Computed values

r2SCAN+U gives BaCrO4 in #88 (spin-restricted) a volume of 15.7 Å³ per atom. As measured, BaCrO4 (Pnma) has a volume of 15.38 Å³/atom (diffraction).
r2SCAN+rVV10 predicts that UO2Br2 in Pnma has a formation energy of -2.37 eV per atom. Experiment gives UO2Br2 (phase not stated) a formation enthalpy of -276.6 kcal/mol, or -2.399 eV/atom (298 K).
DFT-r2SCAN predicts that KAlH4 in I41/amd has a volume of 17.1 Å³ per atom. Measurements on KAlH4 (I41/a) find a volume of 15.62 Å³/atom (diffraction).
DFT-HSE06 gives CsCoFeO4 in I-4 a volume of 19.9 Å³ per atom.